First-principles data

We ran GGA-PBEsol on SrCa6Cd in P4/mmm ((001)-plane biaxial strain: +0.8%) and found that its theoretical band gap is 0.00 eV.
We ran GGA-PBE on GeO2 in C2221 (+2% biaxial strain in the (001) plane) and found that its electron effective mass is 0.70 electron masses.
When Ba2LaSbO6 in R-3 is calculated with r²SCAN, the volume is 16.2 Å³ per atom.
Experimentally, Co3O4 (Fd-3m) has an ordered moment of 3.02 μB (normal spinel, for Co). We ran vdW-DF-cx on Co3O4 in Fd-3m (remark: not the ground state) and found that its largest spin moment on one atom is 2.316 μB.
In the lab, LaScO3 (Pnma) at ambient pressure shows a band gap of 6.0 eV (onset of optical conductivity). We ran GW (G0W0@PBE) on lanthanum scandate (LaScO3) in P3m1 (at 4 GPa) and found that its theoretical smallest direct gap is 5.681 eV.
When ordered Sn0.5Ge0.5Se0.5Te0.5 in Pmm2 ((001)-plane biaxial strain: +1.5%) is calculated with r²SCAN (remark: without LO-TO splitting), the highest zone-center phonon is 174 cm⁻¹.
When FeCd13 in C2/m (-1.5% uniaxial deformation along [010]) is calculated with GGA-PBEsol, the theoretical band gap is 0.00 eV.
We ran GGA-PBE on ordered Ba0.5Sr0.5Hf0.5Zr0.5O3 in F-43m (remark: doubtful: it includes the strain energy of another functional's geometry) and found that its formation energy is -3.32 eV per atom.
When Ge3Ga2Te6 in R3m is calculated with rev-vdW-DF2, the formation energy is -0.15 eV per atom.
Measurements on GaAs (sphalerite, F-43m) at ambient pressure find a band gap of 1.42 eV (298 K). We ran PBE0@PBE on zincblende gallium(III) arsenide (at 3 GPa) and found that its theoretical smallest direct gap is 2.294 eV.
We ran HSE03 on Ga5AlAs5Sb in P3m1 and found that its theoretical band gap is 0.31 eV.
When ordered W0.75Mo0.25N in Pmm2 ((100)-plane biaxial strain: -0.8%) is calculated with GGA-PBE, the longest distance from W to its first shell of neighbours is 2.205 Å and the strain normal to the (100) plane is 0.539 %.
When BaTiS2H2 in Pmm2 is calculated with PET-OMat-S (machine-learned potential), the bulk modulus is 74 GPa.
Measurements on CuI (F-43m) find a formation enthalpy of -67.78 kJ/mol (298 K). When wurtzite copper iodide in P63mc is calculated with PET-OMat-S (machine-learned potential) (remark: doubtful: it includes the strain energy of another functional's geometry), the formation energy is -0.24 eV per atom.
When ZrTa2Nb2N5 in R-3m is calculated with r²SCAN (remark: doubtful: it includes the strain energy of another functional's geometry), the formation energy is -1.19 eV per atom.
In the lab, W0.5Mo0.5SSe (alloy, P63/mmc) shows an optical gap of 1.74 eV (nanostructure, UV-Vis absorbance). We ran HSE06@PBE on ordered W0.5Mo0.5SSe in P3m1 (+1% uniaxial deformation along [11-20]) and found that its theoretical smallest direct gap is 2.066 eV.